Calculations on ordered PdSi0.75Ge0.25 [Pm, no. 6] with PET-MAD-S 1.6 (machine-learned potential) yield a transverse speed of sound in a polycrystal of 2.745 km/s and an elastic Debye temperature of 369.8 K.
Calculations on the (100) facet of ZrO2 (zirconia) [P4_2/nmc, no. 137] (3.6 Å thick film) with vdW-DF-cx yield an electron affinity of 2.76 eV. Experimentally, ZrO2 (phase not stated) has an electron affinity of 2.5 eV.
Calculations on the (100) facet of Li2GeO3 (lithium metagermanate) [Cmc2_1, no. 36] (9.7 Å thick film) with GGA-PBEsol yield a calculated band gap of 3.85 eV. Experimentally, bulk Li2GeO3 (Cmc21) has an optical gap of 6.0 eV.
Calculations on TiCo [Pm-3m, no. 221] with GGA-PBE yield a density of states within about 0.2 eV of the Fermi level of 0.929 states/eV per atom, a mean Fermi velocity of 3.494 10⁵ m/s and a largest spin moment on one atom of 0.884 μB.